{"compound": "Au2Al", "space_group": "Pnma", "method": "r2SCAN meta-GGA", "volume [Å³ per atom]": 16.5}
{"compound": "Eu2Zn2SiGe", "space_group": "P-6m2", "system": "1/1 SL", "method": "MACE-MPA-0 (machine-learned potential)", "volume [Å³ per atom]": 22.6}
{"compound": "Ta2WAl", "space_group": "P4/mmm", "method": "WC", "density of states within about 0.4 eV of the Fermi level [states/eV per atom]": 0.591}
{"compound": "Hf4S2Se5Te", "space_group": "P3m1", "method": "DFT-LDA", "remark": "doubtful: it includes the strain energy of another functional's geometry", "formation energy [eV per atom]": -1.40}
{"compound": "GeS2 (germanium(IV) sulfide)", "space_group": "I-42d", "method": "MACE-MPA-0 (machine-learned potential)", "elastic constant C44 [GPa]": 21.31, "Poisson's ratio (Hill average)": 0.232, "longitudinal speed of sound in a polycrystal [km/s]": 3.747, "transverse speed of sound in a polycrystal [km/s]": 2.213, "elastic Debye temperature [K]": 248.6, "expt.": "GeS2 (amorphous): Debye temperature = 170 K (low-temperature limit)"}
{"compound": "YRhIn2", "space_group": "Cmcm", "method": "r2SCAN meta-GGA", "formation energy [eV per atom]": -0.73}
{"compound": "SrCaPb", "space_group": "Pnma", "method": "DFT-LDA", "remark": "doubtful: it includes the strain energy of another functional's geometry", "formation energy [eV per atom]": -0.72}
{"compound": "USTe", "space_group": "P4/nmm", "method": "r2SCAN meta-GGA", "density of states within about 0.4 eV of the Fermi level [states/eV per atom]": 1.013, "spin polarisation near the Fermi level [%]": 93.12, "largest spin moment on one atom [μB]": 2.176}
{"compound": "TiMoS2TeSe", "space_group": "P3m1", "system": "2/2 SL", "method": "mBEEF", "density of states within about 0.4 eV of the Fermi level [states/eV per atom]": 0.350}
{"compound": "η-AuSn4", "space_group": "Ccce", "method": "mBEEF", "density of states within about 0.4 eV of the Fermi level [states/eV per atom]": 0.423}
{"compound": "L12 Pt3Ga", "space_group": "Pm-3m", "method": "GGA-PBEsol", "formation energy [eV per atom]": -0.45, "expt.": "formation enthalpy = -165 kJ/mol, or -0.428 eV/atom (powder, direct synthesis calorimetry at 1373 K)"}
{"compound": "EuCaMgPAs", "space_group": "Cmc21", "method": "MACE-MPA-0 (machine-learned potential)", "bulk modulus [GPa]": 47}
{"compound": "YHf2C3", "space_group": "P-3m1", "method": "AM05", "remark": "doubtful: it includes the strain energy of another functional's geometry", "formation energy [eV per atom]": -0.68}
{"compound": "Ag2AlGaS4", "space_group": "P3m1", "system": "3 + 3 superlattice", "method": "HSE06 hybrid DFT", "hole mass (harmonic mean over directions) [m_e]": 0.668}
{"compound": "rock-salt lead(II) selenide", "space_group": "Fm-3m", "method": "r²SCANh", "volume [Å³ per atom]": 29.4, "expt.": "volume = 28.71 Å³/atom (diffraction)"}
{"compound": "CaMnSbH", "space_group": "P4/nmm", "method": "GGA-PBEsol", "remark": "not the ground state", "volume [Å³ per atom]": 16.6}
{"compound": "L21 FeCo2Ga", "method": "SCAN", "theoretical band gap [eV]": 0.00, "expt.": "band gap = 0 eV (metallic, no gap)"}
{"compound": "HfVRuNi", "space_group": "P4mm", "method": "r2SCAN meta-GGA", "density of states within about 0.4 eV of the Fermi level [states/eV per atom]": 0.963}
{"compound": "SrCaGe2O6", "space_group": "Pmma", "system": "2/2 SL", "method": "r2SCAN meta-GGA", "electron effective mass [electron masses]": 0.21}
{"compound": "A15 W3Si", "method": "HSE06 hybrid DFT", "density of states within about 0.4 eV of the Fermi level [states/eV per atom]": 0.363}
{"compound": "CuSiAsTe", "space_group": "R3m", "method": "r2SCAN meta-GGA", "density of states within about 0.4 eV of the Fermi level [states/eV per atom]": 0.266}
{"compound": "Mn2Co2SiGe", "space_group": "P-6m2", "system": "1/1 SL", "method": "PBEsol+SOC", "magnetic moment [μB per atom]": 0.87}
{"compound": "Zr4TaWAu2", "space_group": "P4/mmm", "system": "1/1 SL", "method": "SevenNet-l3i5 (machine-learned potential)", "shear modulus (Hill average) [GPa]": 24.77, "Young's modulus (Hill average) [GPa]": 70.04, "elastic constant C11 [GPa]": 173.5, "elastic constant C12 [GPa]": 99.08, "elastic constant C13 [GPa]": 130.0, "elastic constant C33 [GPa]": 154.2}
{"compound": "MgCoPtSi2", "space_group": "Amm2", "system": "2/2 SL", "method": "GGA-PBEsol", "density of states within about 0.4 eV of the Fermi level [states/eV per atom]": 0.494}